Ag2Ga3 (P-3m1), on the lattice of Ni2Ga3; DFT-PBEsol (remark: doubtful); density of electronic states g(E) within roughly 0.2 eV on either side of the Fermi level: 0.309 states/eV per atom
MnPtPdNi (#47); DFT-PBE; density of electronic states g(E) within roughly 0.2 eV on either side of the Fermi level: 0.905 states/eV per atom; mean Fermi velocity ⟨vF⟩: 3.115 10⁵ m/s; spin polarization near the Fermi level: -5.66 %; largest single-site spin moment (m_max): 3.539 μB
Pd2Au (#63), under 8 GPa pressure; DFT-PBEsol; density of electronic states g(E) within roughly 0.2 eV on either side of the Fermi level: 1.207 states/eV per atom
GeVCSn (P3m1); DFT-PBEsol; density of electronic states g(E) within roughly 0.2 eV on either side of the Fermi level: 0.623 states/eV per atom; spin polarization near the Fermi level: 23.86 %; largest single-site spin moment (m_max): 2.179 μB
Pt3Zn3Sn2 (Pmm2), -1% uniaxial strain along [100]; DFT-r2SCAN; density of electronic states g(E) within roughly 0.2 eV on either side of the Fermi level: 0.302 states/eV per atom; strain energy: 0.180 meV per atom; σ (uniaxial, tension positive): -0.368 GPa
SrCd2Ge2 (#139); r²SCAN+rVV10; density of electronic states g(E) within roughly 0.2 eV on either side of the Fermi level: 0.373 states/eV per atom
Ta3WC4 (#166), uniaxial strain ε = +2% along [0001]; DFT-PBEsol; density of electronic states g(E) within roughly 0.2 eV on either side of the Fermi level: 0.345 states/eV per atom; strain energy: 5.968 meV per atom; σ (uniaxial, tension positive): 8.774 GPa
SnCdSeTe (#8); RPBE; density of electronic states g(E) within roughly 0.2 eV on either side of the Fermi level: 0.102 states/eV per atom
MoC (#194), using the MoN cell parameters; DFT (LDA); density of electronic states g(E) within roughly 0.2 eV on either side of the Fermi level: 0.356 states/eV per atom; mean Fermi velocity ⟨vF⟩: 3.716 10⁵ m/s
Sn3Bi2 (#164), using the Pb3Bi2 cell parameters; DFT-PBEsol (remark: doubtful); density of electronic states g(E) within roughly 0.2 eV on either side of the Fermi level: 0.426 states/eV per atom
MnCo3 (P4/mmm); DFT-PBEsol; density of electronic states g(E) within roughly 0.2 eV on either side of the Fermi level: 1.219 states/eV per atom; mean Fermi velocity ⟨vF⟩: 2.007 10⁵ m/s; spin polarization near the Fermi level: -26.43 %; largest single-site spin moment (m_max): 2.935 μB; free-carrier plasma energy averaged over all directions: 4.422 eV; in-plane Drude plasma frequency: 4.607 eV; vs expt.: Co0.75Mn0.25 (alloy, Fm-3m): ordered moment 0.6 μB (for Co, average moment)
WNbO4 (#65), using the WTiO4 cell parameters; revPBE; density of electronic states g(E) within roughly 0.2 eV on either side of the Fermi level: 0.539 states/eV per atom
CuO (#131), +1.5% (100) biaxial strain; DFT-PBEsol; density of electronic states g(E) within roughly 0.2 eV on either side of the Fermi level: 0.555 states/eV per atom; mean Fermi velocity ⟨vF⟩: 3.004 10⁵ m/s; strain energy: 3.929 meV per atom; average in-plane normal stress (+ tensile, − compressive): 4.496 GPa
Ag3Cu3Sn2 (#25), +2% (001) biaxial strain; DFT-r2SCAN; density of electronic states g(E) within roughly 0.2 eV on either side of the Fermi level: 0.254 states/eV per atom; average in-plane normal stress (+ tensile, − compressive): 2.093 GPa
AuIn (#123); DFT-r2SCAN; density of electronic states g(E) within roughly 0.2 eV on either side of the Fermi level: 0.261 states/eV per atom; mean Fermi velocity ⟨vF⟩: 13.30 10⁵ m/s
B11 TiAg (P4/nmm), +1.5% uniaxial strain along [100], other dimensions held; DFT-PBEsol; density of electronic states g(E) within roughly 0.2 eV on either side of the Fermi level: 0.453 states/eV per atom; mean Fermi velocity ⟨vF⟩: 4.079 10⁵ m/s; strain energy: 2.091 meV per atom; σ (uniaxial, tension positive): 3.075 GPa
W2Cu3Co3 (Amm2); WC; density of electronic states g(E) within roughly 0.2 eV on either side of the Fermi level: 0.875 states/eV per atom
SnSbBr (#156), using the SnAsBr cell parameters; PBE+D3(BJ); density of electronic states g(E) within roughly 0.2 eV on either side of the Fermi level: 0.525 states/eV per atom; mean Fermi velocity ⟨vF⟩: 5.880 10⁵ m/s
KLaH2 (#164); DFT-r2SCAN (remark: doubtful); density of electronic states g(E) within roughly 0.2 eV on either side of the Fermi level: 0.202 states/eV per atom
PdNiSn2 (#11); DFT-r2SCAN; density of electronic states g(E) within roughly 0.2 eV on either side of the Fermi level: 0.329 states/eV per atom
AuNiO2 (#115), +3.6% [110] uniaxial strain, lateral dimensions fixed; WC; density of electronic states g(E) within roughly 0.2 eV on either side of the Fermi level: 0.710 states/eV per atom
Co3Ni3Cd2N2 (#47), uniaxial strain ε = +3% along [100]; DFT-PBEsol; density of electronic states g(E) within roughly 0.2 eV on either side of the Fermi level: 0.852 states/eV per atom; spin polarization near the Fermi level: -42.79 %; largest single-site spin moment (m_max): 0.990 μB; strain energy: 8.190 meV per atom; σ (uniaxial, tension positive): 7.704 GPa
Mn4SnN4 (#215); DFT-PBEsol (remark: doubtful); density of electronic states g(E) within roughly 0.2 eV on either side of the Fermi level: 0.524 states/eV per atom; spin polarization near the Fermi level: 58.36 %; largest single-site spin moment (m_max): 2.722 μB
fluorite-type LaH2 (Fm-3m), started as I4/mmm; TPSS; density of electronic states g(E) within roughly 0.2 eV on either side of the Fermi level: 0.296 states/eV per atom; mean Fermi velocity ⟨vF⟩: 5.430 10⁵ m/s